Simulation summary

* Co₃Ni₄Pt(010) surface [#47]: DFT-r2SCAN surface energy 2.37 J/m²
* Mg₃Se₅Ti [#11]: r2SCAN+rVV10 formation energy -1.38 eV per atom
* Al₂FeTe₆Zn [#1]: r2SCAN+rVV10 density 5.16 g/cm³, energy above competing phases 101 meV/atom, cohesive energy 3.23 eV/atom
* CaMgCu2As2 [R-3m]: derived from HSE06 under pressure (with r2SCAN's cells and pressures) fall in the excess of the least direct HSE06 gap over the band gap for 1% more volume 59 meV
* B₄CN₄ [#156]: r2SCAN+rVV10 volume 5.8 Å³ per atom
* post-perovskite MgGeO3 [Cmcm]: a fit to the RPA's screening (on r2SCAN's bands) inverse range of the screening 1.51 Å⁻¹
* Co₅P₂Si [#115]: r2SCAN+rVV10 density 7.35 g/cm³, energy above competing phases 47 meV/atom, cohesive energy 5.03 eV/atom, states at Fermi level 0.40 per eV per atom
* MnN₄NiTi₂ [#13]: DFT-r2SCAN volume 10.4 Å³ per atom
* epsilon-FeHO₂: r2SCAN+U volume 8.3 Å³ per atom; vs lab value: volume = 8.19 Å³/atom (diffraction)
* Sb2TeS2 [R3m]: vdW-DF3-opt2 volume 26.6 Å³ per atom
* F₃O₆P₃ [#160]: derived from diffusion Monte Carlo on cohesion (with LDA's fixed nodes) and from the RPA on formation and cohesion (on r2SCAN's orbitals) shortfall of the RPA's cohesive energy 0.28 eV per atom
* FeOs4Al3 [P4/mmm]: DFT-r2SCAN largest atomic moment 2.82 μB, magnetisation 0.00 T, size of the spin polarisation at Fermi level 0.00 %, lead of parallel spins over the best other order -109 meV per magnetic atom
* GeO₄Tc [#14]: DFT-r2SCAN (remark: not an altermagnet) spin polarisation of a current along its best direction 0.00 %, largest altermagnetic splitting 0.00 eV, mean altermagnetic splitting 0.000 eV
* PtSe [P42/mmc], (101) surface: DFT-r2SCAN ionization energy 5.41 eV
* MoSe [#62]: r2SCAN+rVV10 volume 16.5 Å³ per atom
* HfPtSe₆Te [#156]: DFT-r2SCAN volume 26.1 Å³ per atom
* Be₄CCaN₂ [#123]: DFT-r2SCAN volume 8.1 Å³ per atom
* SiSe2 [I-42d]: DFT-HSE06 theoretical band gap 3.40 eV; vs lab value: SiSe2 (phase not stated): band gap = 2.4 eV
* H₃MgNi [#221]: DFT-r2SCAN density 3.92 g/cm³, energy above competing phases 34 meV/atom, cohesive energy 2.86 eV/atom, states at Fermi level 0.12 per eV per atom
* CdFeInTiO6 [Pmn21]: r2SCAN+U density 5.85 g/cm³, energy above competing phases 114 meV/atom
* CoAlB3O7(OH) [Fmm2]: DFT-HSE06 theoretical band gap 4.51 eV
* N₄Y₃Zr₂ [#164]: r2SCAN+rVV10 formation energy -1.80 eV per atom
* IrMn₃ [#63]: DFT-r2SCAN volume 14.0 Å³ per atom
* MnN₃Nb₂ [#63]: DFT-r2SCAN density 7.53 g/cm³, energy above competing phases 20 meV/atom, cohesive energy 6.15 eV/atom, states at Fermi level 0.15 per eV per atom